At the r2SCAN+rVV10 level, Sn(SCN)F (Pnma) shows a volume of 19.4 Å³/atom.
At the r²SCAN level, tetragonal ZrIn3 (I4/mmm, No. 139) shows a volume of 22.4 Å³/atom.
At the r²SCAN level, tetragonal Hf2TiN3 (I4/mmm, No. 139) shows a volume of 11.0 Å³/atom.
According to r²SCAN, orthorhombic TiAlSi (Cmcm, No. 63) has a volume of 14.9 Å³/atom.
According to r²SCAN, half-Heusler YPdSb has a volume of 23.7 Å³/atom.
At the r²SCAN level, chalcopyrite AgGaSe2 (I-42d, No. 122) shows a volume of 24.9 Å³/atom. Measurements on it find a volume of 24.26 Å³/atom (diffraction).
According to HSE06+D3, tetragonal Cd2SeS (P-4m2, No. 115) has a volume of 26.1 Å³/atom.
According to r²SCAN, tetragonal ScMgCo4B4 (P4/mmm, No. 123) has a volume of 9.9 Å³/atom.
At the HSE06 level, orthorhombic LaAsTe (Pnma, No. 62) shows a volume of 28.4 Å³/atom. As measured, it has a volume of 28.05 Å³/atom (153 K, diffraction).
At the r²SCAN level, L12-ordered CoPt3 shows a volume of 14.5 Å³/atom. In experiments on it, the volume is 14.06 Å³/atom (diffraction).
At the r2SCAN+rVV10 level, antiperovskite Sr3SnO (Pm-3m, No. 221) shows a volume of 26.9 Å³/atom.
According to r²SCAN, tetragonal ZnAlBS4 (I-4, No. 82) has a volume of 18.7 Å³/atom.
At the r2SCAN+U+rVV10 level, EuMoO4 (I41/a) shows a volume of 13.4 Å³/atom.
According to r²SCAN, orthorhombic PbCu2TeS2 (Cmc21, No. 36) has a volume of 23.7 Å³/atom.
According to r2SCAN+rVV10, tetragonal TlGaTe2 (I4/mcm, No. 140) has a volume of 30.8 Å³/atom. In experiments on it, the volume is 30.48 Å³/atom (diffraction).
According to r²SCAN, La3CoCu (P-1) has a volume of 27.2 Å³/atom.
According to rev-vdW-DF2, LuCuSb2 (P4/nmm) has a volume of 21.8 Å³/atom.
According to HSE06, monoclinic CrTi2O5 (C2/c, No. 15) has a volume of 10.4 Å³/atom. Experimentally, it has a volume of 10.37 Å³/atom (diffraction).
At the r²SCAN level, SrN2 (I4/mmm) shows a volume of 15.4 Å³/atom.
According to HSE06+D3, CsPrZnTe3 (Cmcm) has a volume of 35.5 Å³/atom. As measured, CsPrZnTe3 (Cmcm) has a volume of 37.15 Å³/atom (153 K, diffraction).
At the PBEsol level, tetragonal Ti2Cu3 (P4/nmm, No. 129) shows a volume of 13.3 Å³/atom. Measurements on it find a volume of 13.67 Å³/atom (diffraction).
According to r²SCAN, hexagonal Fe3Ru (P-6m2, No. 187) (no spin) has a volume of 10.9 Å³/atom.
According to r2SCAN+U, fresnoite-type Rb2V3O8 has a volume of 17.1 Å³/atom.
At the r²SCAN level, tetragonal NbSiO4 (I41/amd, No. 141) shows a volume of 10.7 Å³/atom.
According to r²SCAN, Gd3GaO6 (Cmc21) has a volume of 13.9 Å³/atom. Experiment gives Gd3GaO6 (Cmc21) a volume of 13.89 Å³/atom (diffraction).
At the r²SCAN level, tetragonal Fe5AlSi4 (P4/mmm, No. 123) shows a volume of 10.4 Å³/atom.
According to r²SCAN, MoMn2B4 (Immm) has a volume of 8.5 Å³/atom.
At the r2SCAN+D4 level, monoclinic LaAsP4 (P21/m, No. 11) shows a volume of 22.7 Å³/atom.
At the r²SCAN level, monoclinic BaAuO2 (C2/m, No. 12) shows a volume of 18.1 Å³/atom.
According to rev-vdW-DF2, trigonal Mg3O(OH)4 (P-3m1, No. 164) has a volume of 8.4 Å³/atom.
According to r²SCAN, Ti2NbPb (P4/mmm) has a volume of 18.8 Å³/atom.
According to r²SCAN, tetragonal GdV2O4 (I41/amd, No. 141) has a volume of 11.4 Å³/atom.